DFT results

## Sr2CaPt9 (R-3m)
DFT (r2SCAN) results
states at the Fermi level per eV per atom of its element (Sr 4d): 0.12
states at the Fermi level per eV per atom of its element (Ca 3d): 0.11
states at the Fermi level per eV per atom of its element (Pt 5d): 0.61

## MgY2Se3 (#139)
DFT (r2SCAN) results
states at the Fermi level per eV per atom of its element (Y 4d): 0.65
states at the Fermi level per eV per atom of its element (Se 4p): 0.058

## Zr3Ag4Zn2 (Cccm)
DFT (r2SCAN) results
permittivity at 633 nm (ε1): -12
permittivity at 633 nm (ε2): 35

## tricadmium silicate (#129)
DFT (r2SCAN) results
volume: 12.9 Å³/atom

## C4H8CdCl2N8 (#14)
r2SCAN+rVV10 results
electron density of states mass: 0.93 m_e
effective density of conduction states at 300 K: 2.3e+19 per cm³
distance to the next conduction band: 0.13 eV
hole mass: 2.7 m_e
hole density of states mass: 3.0 m_e
effective density of valence states at 300 K: 1.3e+20 per cm³

## ScFeO3 (#62)
DFT (r2SCAN) results
Neel temperature: 599 K
mean field temperature: 832 K
Curie Weiss temperature: -785 K
magnon bandwidth: 96 meV
fastest magnon speed: 33 km/s
slowest magnon speed: 27 km/s
experiment: ScFeO3 (R3c): Néel temperature = 545 K

## MnGaAlSe4 (I-4)
GW (G0W0@r2SCAN) results
calculated least direct gap: 3.49 eV
calculated band gap with spin-orbit coupling: 3.41 eV
quasiparticle weight at valence top: 0.76
quasiparticle weight at conduction bottom: 0.75

## Tl2AcO (#129)
r2SCAN+rVV10 results
permittivity at 633 nm (ε1): -0.70
permittivity at 633 nm (ε2): 18